First-principles data

* Cr3GaO (Pm-3m), on the lattice of Cr3GaN: HSE theoretical band gap 0.00 eV
* CsKTeCl6 (F-43m, #216), uniaxial [110] strain of +2%: HSE06@PBE theoretical band gap 3.46 eV
* Hg5S2Se2Te (R3m, #160): GGA-PBEsol theoretical band gap 0.00 eV
* Pb2FeNbO6 (P4/mmm, #123), (001) in-plane biaxial strain of +2.4%: revPBE (remark: not the ground state) theoretical band gap 0.00 eV; vs observed: unstrained PbFe0.5Nb0.5O3 (perovskite, Cm): band gap = 2.67 eV (ceramic)
* C49 hafnium digermanide, (001) in-plane biaxial strain of +1%: GGA-PBEsol theoretical band gap 0.00 eV; vs observed: unstrained HfGe2 (Cmcm): band gap = 0 eV (a metal, no gap)
* CO2 (P42/mnm): LDA (VWN) theoretical band gap 0.81 eV
* CaCdPF (P4/nmm, #129): GGA-PBE theoretical band gap 1.14 eV
* K3Cl2Br (Immm, #71): PBE0 theoretical band gap 6.58 eV
* GaIn4P4As (R3m, #160): WC (remark: doubtful: the gap is so narrow that the bands may be crossed or inverted) theoretical band gap 0.08 eV
* L10 NiFe (P4/mmm), +5.4% shear strain between [110] and [001]: GGA-PBEsol theoretical band gap 0.00 eV
* YSc2InN4 (P4/mmm, #123): LDA (remark: doubtful: the gap is so narrow that the bands may be crossed or inverted) theoretical band gap 0.12 eV
* Co4NiGe10 (I4/mmm, #139), keeping the Co4NiSi10 lattice: GGA-PBEsol theoretical band gap 0.00 eV